Simulation summary

* FeSbAs (Pmn21): r2SCAN meta-GGA (remark: without LO-TO splitting) ω_max(Γ) 311 cm^-1
* SnVO₂ (R3̄m): HISS (remark: without LO-TO splitting) ω_max(Γ) 627 cm^-1
* AlGa₂B₂P₅ (R3m): PET-OMAD-S (machine-learned potential) (remark: without LO-TO splitting) ω_max(Γ) 739 cm^-1
* 3R-tantalum disulfide (R3m), -1% uniaxial deformation along [0001]: r²SCAN+D3(BJ) (remark: without LO-TO splitting) ω_max(Γ) 409 cm^-1; vs measured: unstrained TaS2 (2H, P63/mmc): highest zone-centre phonon 400 cm⁻¹ (Raman spectroscopy)
* Si₁₁C (P3m1): DFT (PBEsol) (remark: without LO-TO splitting) ω_max(Γ) 708 cm^-1
* NbPd2 (Immm), at 6 GPa: PET-OMat-S (machine-learned potential) (remark: without LO-TO splitting) ω_max(Γ) 199 cm^-1
* SnIn₂ZnO₆ (R3̄): r2SCAN meta-GGA (remark: without LO-TO splitting) ω_max(Γ) 657 cm^-1
* BeRb₂Cs₂AsP (R3m): r2SCAN meta-GGA (remark: without LO-TO splitting) ω_max(Γ) 828 cm^-1
* In₄PAsSb₂ (Pmm2), biaxially strained by +0.5% in the (001) plane: PET-OMat-S+D3(BJ) (machine-learned potential) (remark: without LO-TO splitting) ω_max(Γ) 276 cm^-1
* Pt7Zn (Fm-3m): DFT (PBEsol) (remark: without LO-TO splitting) ω_max(Γ) 211 cm^-1
* BeO2 (Pa-3), +1% biaxial strain in the (001) plane: r²SCAN+D3(BJ)-ATM (remark: without LO-TO splitting) ω_max(Γ) 963 cm^-1
* Al₃Sc₂YN₆ (P3m1): DFT (PBEsol) (remark: without LO-TO splitting) ω_max(Γ) 706 cm^-1